First-principles data

Q: What does the study of a defect (r2SCAN, against HSE06's band edges) give for interstitial H in Ag20Ge10OS20 [P-1]?
A: The defect formation energy at mid-gap under the most favorable growth conditions is 1.24 eV.

Task: estimate the r2SCAN+rVV10 result for tetragonal CsRbPdGe2 [No. 132].
Answer: mean atomic volume 35.4 Å³/atom

Q: What does r²SCAN give for interstitial H in ZrTaC2 [R-3m]?
A: The interstitial hydrogen binding energy is -1.02 eV, the lattice volume expansion due to a single hydrogen interstitial is 2.3 Å3 and the total magnetic moment of the cell with one extra H atom relative to the pristine cell is 0.00 μB.

Task: estimate the r²SCAN result for the (100) facet of monoclinic Cu2NiO4 [No. 12].
Answer: surface energy γ 0.21 J m-2

Q: What does r²SCAN give for hexagonal HfTaMn4 [No. 187]?
A: The total magnetic moment per atom is 0.00 μ_B/atom.

Q: What does r²SCAN give for monoclinic V5S8 [No. 10] (ISPIN = 1)?
A: The mean atomic volume is 16.2 Å³/atom.

Q: What does r2SCAN+rVV10 give for tetragonal BaLaH2OCl [No. 129]?
A: The shear modulus is 33 GPa and the elastic modulus (E) is 82 GPa.

Task: estimate the DD-r2SCANH with spin-orbit coupling result for paratellurite (TeO2).
Answer: bandgap difference (lowest direct − fundamental, DD-r2SCANH) 0.06 eV

Task: estimate the r²SCAN result for monoclinic ScZr3C2 [No. 10].
Answer: incompressibility 121 GPa

Task: estimate the r²SCAN result for the (110) facet of cubic ZrNi4In [No. 216].
Answer: surface energy γ 1.93 J m-2

Q: What does r²SCAN give for Ga2Ge2O7 [P2/m]?
A: The incompressibility is 199 GPa.

Q: What does r2SCAN+rVV10 give for monoclinic Cs5RbPtTe2 [No. 6]?
A: The incompressibility is 15 GPa.

Task: estimate the r²SCAN result for orthorhombic Mn2PtB2 [No. 65].
Answer: incompressibility 184 GPa

In experiments on Bi2Te2S (R-3m), the volume is 32.29 Å³/atom (diffraction).
Task: estimate the r2SCAN+rVV10 result for tetradymite (Bi2Te2S).
Answer: mean atomic volume 31.9 Å³/atom

Q: What does r2SCAN+rVV10 give for orthorhombic SrHg2In [No. 63]?
A: The crystal density is 9.51 g/cm^3, the formation energy ΔE_cp relative to the most competing phases is 5 meV per atom, the crystal binding energy relative to isolated atoms is 2.01 eV per atom and the D(E_F) is 0.37 per eV per atom.

Task: estimate the r2SCAN+rVV10 result for orthorhombic SiS2 [No. 33].
Answer: total magnetic moment per atom 0.00 μ_B/atom

Q: What does the study of a defect (r2SCAN+rVV10, against HSE06's band edges) give for the point defect As_Se in orthorhombic MgCd2Se2S [No. 36]?
A: The defect formation energy at mid-gap under the most favorable growth conditions is 1.20 eV.

Q: What does r2SCANh give for monoclinic In14Ga13Sn2P27 [No. 6]?
A: The calculated band gap with SOC is 0.62 eV, the crystal density is 4.57 g/cm^3 and the formation energy ΔE_cp relative to the most competing phases is 62 meV per atom.

Q: What does HSE give for orthorhombic ScGaS3 [No. 36]?
A: The calculated minimum direct energy gap is 2.81 eV and the calculated band gap with SOC is 2.76 eV.

Task: estimate the r2SCAN+rVV10 result for orthorhombic BaHfTe3 [No. 62].
Answer: total magnetic moment per atom 0.00 μ_B/atom

Task: estimate the HSE result for trigonal Sc2V4O9 [No. 165].
Answer: maximum local magnetic moment 1.54 μB, saturation magnetisation μ_0M_s 0.00 T and FM stabilisation energy against the most favourable competing order -7 meV per magnetic atom

Q: What does HSE give for rhombohedral YIn(BO3)2 [No. 148]?
A: The calculated VBM–CBM gap is 5.82 eV.

Task: estimate the HSE result for triclinic InGa3S5 [No. 1].
Answer: calculated minimum direct energy gap 3.12 eV and calculated band gap with SOC 3.08 eV

Q: What does r²SCAN give for hexagonal CsNa2SrPt6B2 [No. 191]?
A: The mean atomic volume is 18.6 Å³/atom.